Simulation summary

formula  space group  case  experiment  functional  remark  result
hexagonal Mn5Fe  P-62m  -  -  OFR2  -  E_form 0.08 eV atom⁻¹
orthorhombic CaSr3S4  Cmmm  -  -  r2SCAN  -  atomic volume 26.5 Å3/atom
tetragonal Sc4Nb3VSi4  I-42m  -  -  MACE-MPA-0 (machine-learned potential)  doubtful: the cell is unstable against strain in DFT  G_VRH 43.08 GPa; polycrystalline Young's modulus (Hill) 115.5 GPa; ν_H 0.341; longitudinal sound speed in the polycrystalline material 6.100 km/s; shear sound speed (polycrystalline) 2.999 km/s; Debye temperature from elastic constants 382.8 K
LaYSeP  R3m  -  -  r2SCAN  -  basal-plane ρ_e-ph at 300 K 18.79 uOhm cm; c-axis electron-phonon resistivity at 300 K 24.36 uOhm cm; electron-phonon mass enhancement parameter λ 0.272; mean free path of electrons at 300 K 9.766 nm
2H-tin(IV) sulfide  -  -  -  PET-OMAD-S+D3(BJ) (machine-learned potential)  doubtful: it relaxed to a cell whose proportions differ from the given one's by over 8%  atomic volume 21.0 Å3/atom
orthorhombic InAl5P6  C222  -  -  LAK  doubtful: it includes the strain energy of another functional's geometry  E_form -0.70 eV atom⁻¹
GaAl3N4  R3m  -  Al0.75Ga0.25N (alloy, wurtzite, P63mc): band gap = 5.25 eV (film, 300 K, deep-UV photoluminescence)  GW (G0W0@PBE)  -  calculated E_g^dir 4.550 eV
bixbyite indium sesquioxide  -  -1.2% isotropic strain within the (001) plane  unstrained In2O3 (Ia-3): volume = 12.94 Å³/atom (diffraction)  PET-OMAD-S+D3(BJ) (machine-learned potential)  -  atomic volume 12.8 Å3/atom
Mn3Pd2  P4/mmm  -  -  optB88-vdW+SOC  not the ground state; doubtful  DOS near E_F (about ±0.2 eV) 0.797 states/eV per atom; maximum local spin moment 3.764 μB; maximum absolute local orbital moment 0.028 μB
tetragonal CaCo2Si2  I4/mmm  -  -  PBEsol+DMFT  -  long-time d-shell moment in the paramagnet (maximum over sites) 0.073 μB; max. instantaneous d moment 1.349 μB; quasiparticle mass enhancement 1.213
RbCdYBr5Cl  P1  +2% uniaxial strain along [001]  -  r2SCAN  -  energy difference ΔE with respect to the unstrained lattice 0.307 meV/atom; axial stress under uniaxial loading (tensile positive) 0.135 GPa
InAl2PAs2  Imm2  at 1 GPa  -  r2SCAN  -  atomic volume 23.4 Å3/atom
TiNb2RuN4  P-3m1  -  -  SevenNet-0 (machine-learned potential)  -  lowest q = 0 optical phonon frequency ν_opt (minus sign if imaginary) 84.83 cm^-1
tetragonal LaCoP  I4_1md  -  -  BEEF-vdW  -  calculated band gap 0.00 eV
rhombohedral PtCdF6  R-3  -  volume = 13.82 Å³/atom (diffraction)  r2SCAN  -  atomic volume 13.8 Å3/atom
Au2CrO2  P-3m1  +1% biaxial strain in the (0001) plane, other dimensions held  -  PBEsol  without LO-TO splitting  highest Γ-point phonon frequency 542 cm^-1